DFT results

TPSS predicts that rutile TiO2 (P42/mnm) has a calculated band gap of 1.9 eV. In the lab, it shows a band gap of 3.0 eV (rutile, bulk).

r2SCAN gives O2SnZn (P4mm) a calculated band gap of 1.7 eV.

PBE predicts that F4H3K (R-3c) has a calculated band gap of 7.3 eV.

B3LYP gives zinc blende AlN a calculated band gap of 5.3 eV. Experiment gives it a band gap of 5.34 eV (zincblende).

HSE06@PBE predicts that ordered Sn0.25Si0.75C (Amm2) (uniaxial ε_[100] = +1.6%, ε⊥ = 0) has a calculated band gap of 1.8 eV.

HSE06 predicts that LaGaO3 (Pm-3m) has a calculated band gap of 4.7 eV. In the lab, LaGaO3 (orthorhombic perovskite, Pnma) shows a band gap of 4.4 eV.

PBE predicts that GeNiPt7Si7 (Pm) (under uniaxial strain of +2.4% in the [010] direction) has a calculated band gap of 0.0 eV.

GFN1-xTB (tight binding) gives a sheet of Nb2MoReSeS7 (+1.5% biaxial strain in its plane) a calculated band gap of 0.0 eV.

HSE06@PBE predicts that Pb2AlBiO6 (Fm-3m) (at 8 GPa) has a calculated band gap of 2.1 eV.

PBEsol predicts that LiTiRh2 (Fm-3m) has a calculated band gap of 0.0 eV.

r2SCAN predicts that InMn3SbTi3 (Amm2) (remark: doubtful) has a calculated band gap of 0.0 eV.

rev-vdW-DF2 gives SnHgS2 (P4mm) a calculated band gap of 0.0 eV.

PBE predicts that Mn3Sn2V3 (Pm) (under uniaxial strain of -2% in the [010] direction) (remark: doubtful) has a calculated band gap of 0.0 eV.

PBEsol gives GaO8V4 (F-43m) a calculated band gap of 0.0 eV.

LDA gives löllingite (As2Fe) a calculated band gap of 0.2 eV. In the lab, it shows a band gap of 0.2 eV (marcasite, single crystal, electrical resistivity).

r2SCAN predicts that ordered Ta0.25Nb0.75Si0.75Ge0.25 (Pm) (uniaxial ε_[001] = +2.4%, ε⊥ = 0) has a calculated band gap of 0.0 eV.

HSE06 gives Ba2O6SnTi (P4/mmm) (under uniaxial strain of +2% in the [001] direction) a calculated band gap of 3.8 eV.

PBEsol predicts that AlGaO3 (R32) (biaxially strained by +1% in the (0001) plane) has a calculated band gap of 3.8 eV. As measured, AlGaO3 (alloy, R-3c) has a band gap of 6.45 eV (film, XPS energy-loss onset).

HSEsol gives CdO6V2 (Fm-3m) a calculated band gap of 0.9 eV.

r2SCAN+rVV10 predicts that ordered PbS0.5Se0.5 (R-3m) has a calculated band gap of 0.6 eV. Experiment gives PbS0.5Se0.5 (alloy, Fm-3m) a band gap of 0.33 eV (300 K).

GW (G₀W₀@LDA) predicts that antifluorite K2Te has a calculated band gap of 3.5 eV.

GW (G₀W₀@LDA) gives B1 BrNa (pressurized to 6 GPa) a calculated band gap of 7.2 eV. Experimentally, BrNa (rock-salt, Fm-3m) at ambient pressure has a band gap of 7.5 eV (approximate).

HSE06 gives Ba2O6PbTi (Fm-3m) (biaxially strained by -3.6% in the (001) plane) a calculated band gap of 3.4 eV.

PBE predicts that Ga2O4Zn spinel has a calculated band gap of 2.6 eV.

GW (G₀W₀@PBE) predicts that SnSi2O6 (C2) (on the lattice of TiSi2O6) has a calculated band gap of 6.1 eV.

vdW-DF-C09 gives GaIn2P3 (Cmcm) a calculated band gap of 0.0 eV.

WC gives a 2D form of ordered Bi2S0.5SeTe1.5 a calculated band gap of 0.9 eV.

GW (G₀W₀@PBE) predicts that SSeSn (P63mc) (biaxially strained by -0.8% in the (0001) plane) (remark: doubtful: the step to a band edge, which was taken from another method's bands, may not hold here) has a calculated band gap of 1.1 eV. Experiment gives SSeSn (alloy, P-3m1) a band gap of 1.59 eV (nanostructure, diffuse reflectance).

HSE06 gives AsIn4N3 (P-43m) (under uniaxial strain of +1.5% in the [001] direction) a calculated band gap of 0.0 eV.

PBEsol predicts that FeNiP (P-62m) has a calculated band gap of 0.0 eV.

PBE gives ScGaO3 (R32) a calculated band gap of 3.7 eV.

PBE predicts that BiPbSbSn (R3m) (pressurized to 0.5 GPa) has a calculated band gap of 0.0 eV.